Computed values

Cu₃AgO₄ [Pmmm] by DFT-HSE06 (remark: doubtful: it includes the strain energy of another functional's geometry) → energy relative to the Fmmm order 39.10 meV/atom
CoAl₃ [P6₃/mmc], +2.25% strain applied along the [0001] axis by DFT-PBEsol → volume 14.0 Å³ per atom
MoSn₃Se₈ [P-3m1] by PBEsol+DMFT → largest lasting moment of a d shell in the paramagnet 1.032 μB, largest instantaneous moment of a d shell 2.128 μB, mass enhancement of the quasiparticles 1.914
Sc2MnNi3 [Cmmm] by optB88-vdW → net magnetic moment 0.65 μB per atom
La₂NiAl₄Si₂ [I4/mmm] by DFT-PBEsol → formation energy -0.61 eV per atom
Li₂SrGeSe₄ [I-42m] by AM05 → formation energy -1.12 eV per atom
Fe₄Ir [I4/m], +2.4% equibiaxial strain in (100) by DFT-r2SCAN → computed band gap 0.00 eV
Nb₂TaSiGe₅ [C2] by HSE03+SOC → density of states within about 0.2 eV of the Fermi level 0.328 states/eV per atom
scandium(III) telluride (Sc₂Te₃) [Fddd], +0.5% equibiaxial strain in (100) by DFT-PBEsol → energy relative to the unstrained cell 0.344 meV/atom, mean in-plane stress, positive in tension 0.417 GPa
NiAuSn₈ [C222], -3% equibiaxial strain in (001) by DFT-r2SCAN (remark: doubtful) → energy relative to the unstrained cell 21.43 meV/atom
Hf₅Bi₂N₃ [R-3m] by DFT-PBEsol → density of states within about 0.2 eV of the Fermi level 0.533 states/eV per atom
orthorhombic perovskite magnesium metagermanate by DFT-HSE06 → computed smallest direct gap 4.988 eV, median energy of the optical transitions 12.64 eV [experimental value: MgGeO3 (Pbca): optical gap 5.68 eV (polycrystal, 295 K, diffuse reflectance)]